Q: What does HSE06 hybrid DFT give for Mg3Zn3S5Se (space group P1) (+1.2% uniaxial strain along [100])?
A: The theoretical VBM–CBM gap is 3.67 eV.

Task: estimate the DD-PBE0 result for Ag3TlZrS4 (space group P-43m) (-0.5% (001) biaxial strain).
Answer: theoretical VBM–CBM gap 3.07 eV

Q: What does HSE06 hybrid DFT give for SnHg3S4 (space group P-43m) (+2% equibiaxial strain in (001), other strain components zero)?
A: The theoretical VBM–CBM gap is 1.01 eV.

Q: What does r2SCAN meta-GGA give for B5P2AsSb2 (space group R3m)?
A: The theoretical VBM–CBM gap is 0.25 eV.

Q: What does N12-SX give for Mg2Ta2Sc (space group I4/mmm)?
A: The theoretical VBM–CBM gap is 0.00 eV.

Task: estimate the GW (G0W0 from r2SCAN) result for TlSbF8 (space group Amm2).
Answer: theoretical VBM–CBM gap 3.51 eV

Task: estimate the evGW@r2SCAN result for tetragonal CaTiO3 (space group I4/mcm) (+0.8% uniaxial deformation along [100]).
Answer: theoretical VBM–CBM gap 4.94 eV
Experiment gives unstrained CaTiO3 (orthorhombic perovskite, Pnma) a band gap of 3.5 eV.

Q: What does HSE06 hybrid DFT give for Ca2NbO4 (space group I4/mmm) (on the lattice of Sr2NbO4)?
A: The theoretical VBM–CBM gap is 0.00 eV.